We ran PBE+D3(BJ) on orthorhombic ordered RuBr1.5I1.5 (#38) (+1.2% isotropic strain within the (100) plane) and found that its density of states within about 0.2 eV of the Fermi energy is 0.773 states/eV per atom, its E_strain is 0.757 meV atom⁻¹ and its avg. in-plane stress (+ = tension) is 0.371 GPa.
We ran SevenNet-l3i5 (machine-learned potential) on HfZrSe4 (R-3m) (at 6 GPa) and found that its volume is 20.1 Å³/atom.
We ran DFT-PBE on VWC2 (P-6m2) (+2.25% shear strain between [1-100] and [0001]) (remark: doubtful: it includes the strain energy of another functional's geometry) and found that its E_strain is 2.425 meV atom⁻¹.
When tetragonal CNNbTa (#123) (-1.2% isotropic strain within the (100) plane) is calculated with DFT-r2SCAN, the volume is 10.8 Å³/atom.
When cubic FeNi (#221) is calculated with DFT-PBEsol, the density of states within about 0.2 eV of the Fermi energy is 1.587 states/eV per atom, the mean Fermi speed is 2.636 10⁵ m/s, the spin polarization near EF is -78.69 % and the largest atomic spin magnetic moment is 2.727 μB. As measured, Fe0.5Ni0.5 (alloy, Fm-3m) has an ordered moment of 2.54 μB (single crystal, for Fe, 300 K, disordered, neutron scattering).
We ran DFT-PBE on D022 Al3Ta and found that its product of resistivity and electron mean free path in the ab plane is 54.57 10⁻¹⁶ Ω m² and its c-axis resistivity scaling figure of merit (ρ0λ) is 38.26 10⁻¹⁶ Ω m².
When trigonal GeMgN2 (#156) is calculated with HSE03, the computed band-gap energy is 1.00 eV. Experiment gives GeMgN2 (Pna21) a band gap of 4.28 eV (film, optical transmittance).
When tetragonal Co3Fe (#123) is calculated with DFT-PBE, the density of states within about 0.2 eV of the Fermi energy is 1.062 states/eV per atom, the mean Fermi speed is 3.101 10⁵ m/s, the spin polarization near EF is -67.16 % and the largest atomic spin magnetic moment is 2.592 μB.
When orthorhombic Al2AsGa2P3 (#42) (under uniaxial strain of +2% in the [010] direction, other dimensions fixed) is calculated with HSE06@PBE, the computed band-gap energy is 1.98 eV.
We ran MACE-MPA-0 (machine-learned potential) on B82 InNi2 and found that its volume is 14.1 Å³/atom. When it is measured, the volume is 12.97 Å³/atom (diffraction).
When hexagonal ordered Ta0.5Nb0.5Co2 (#187) (+1.6% isotropic strain within the (0001) plane) is calculated with DFT-PBE, the magnetization M is 0.39 Bohr magnetons per atom.
When trigonal Cd2S2SeZn (#156) (+2.25% isotropic strain within the (0001) plane) is calculated with AM05, the computed band-gap energy is 0.80 eV.
We ran DFT-PBEsol on hexagonal FeLiN (#186) (-1.5% [0001] uniaxial strain) and found that its E_strain is 0.828 meV atom⁻¹ and its uniaxial tensile stress (negative in compression) is -1.440 GPa.
We ran PBE+U on orthorhombic O4SrV2 (#36) and found that its unit cell dimension a is 8.255 Å, its unit-cell edge length b is 19.43 Å and its cell parameter along the c axis is 5.405 Å.
When rhombohedral Cl9In5 (#167) (at 3 GPa) is calculated with HSE06@PBE, the computed minimum direct energy gap is 3.295 eV.
We ran DFT (LDA) on rhombohedral ordered W0.5Mo0.5S2 (#160) (+1.2% isotropic strain within the (0001) plane) and found that its mh* (harmonic average over directions) is 0.585 m_e.